First-principles data

crystal & space group & case & theory & remark & result & experimental value \\
\hline
lutetium rhodium boride LuRh$_3$B$_2$ & No. 191 & - & DFT (PBE) & - & near-Fermi-level density of states (DOS, window half-width ≈ 0.2 eV) 0.393 states/eV per atom & - \\
Zn$_2$PbSn intermetallic & No. 6 & - & MACE-MPA-0 (machine-learned potential) & doubtful & formation energy 0.1 eV/atom & - \\
FeTaS2Se2 & P-6m2 & - & rVV10 & - & unit cell dimension a 3.355 Å; unit-cell parameter c 12.19 Å; density 6.416 g/cm³; mean nearest-neighbor separation 2.468 Å & - \\
Fe7PtPd6 & P4/mmm & -0.75% biaxial strain in the (001) plane & DFT (PBEsol) & - & magnetic moment 1.6 μB/atom & - \\
pyrite-type magnesium ditelluride & - & +1.5% (111) biaxial strain, out-of-plane dimension fixed & PET-OMat-S+D3(BJ) (machine-learned potential) & - & frequency of the lowest Γ-point optical mode (negative values denote imaginary frequencies) 56.21 1/cm & - \\
scandium indium gallium nitride ScInGaN$_3$ & No. 8 & - & DFT (PBEsol) & - & cell volume per atom 14 Å³ per atom & - \\
Cs2SnI6 & Fm-3m & +1% biaxial strain in the (110) plane, other dimensions held & DFT (PBE) & - & mean nearest-neighbor separation 3.212 Å; shortest center-to-vertex distance in the I coordination polyhedron 2.912 Å; longest center-to-vertex distance in the I coordination polyhedron 2.915 Å & - \\
Ga$_2$AlBN$_4$ & No. 156 & - & r2SCAN meta-GGA & - & calculated energy band gap 3.3 eV & - \\
orthorhombic zinc germanium dinitride & No. 33 & under biaxial strain of +1% in the (001) plane & DFT (PBE) & - & cell volume per atom 12 Å³ per atom & unstrained ZnGeN2 (Pna21): volume = 11.40 Å³/atom (diffraction) \\
Ti$_3$W$_9$Al$_4$ intermetallic & No. 5 & under biaxial strain of +1.6% in the (001) plane & DFT (PBEsol) & - & calculated energy band gap 0.0 eV & - \\
cubic perovskite calcium zirconium trioxide & - & pressure: 3 GPa & rigid-ion Morse (force field) & without LO-TO splitting & highest Γ-point phonon frequency 959 1/cm & - \\
beta-gallium mononitride & - & under biaxial strain of +1.5% in the (001) plane & Tersoff (force field) & - & cell volume per atom 12 Å³ per atom & unstrained GaN (P63mc): volume = 11.52 Å³/atom (diffraction) \\
SbAlNP & No. 160 & fixed GaAlNP cell & DFT (PBEsol) & - & calculated energy band gap 0.0 eV & - \\
PFeNi$_2$O$_6$ & No. 146 & - & DFT-LDA & - & magnetic moment 0.5 μB/atom & - \\
ordered Cd$_{0.25}$Zn$_{0.75}$S & No. 156 & - & revPBE+D3(BJ) & - & electron band mass 0.17 m0 & - \\
half-Heusler ScAuSn & F-43m & - & DFT (PBE) & - & unit cell dimension a 6.512 Å; density 8.675 g/cm³; mean nearest-neighbor separation 2.820 Å & a = 6.419 Å (X-ray diffraction) \\